Computed values

GLLB-SC gives cubic perovskite lead metastannate a theoretical band gap of 3.54 eV. When PbSnO3 (Fd-3m) is measured, the band gap is 2.8 eV (powder, UV-vis diffuse reflectance). AM05 gives LiBiF6 (lithium hexafluorobismuthate) in R-3 a theoretical band gap of 2.18 eV.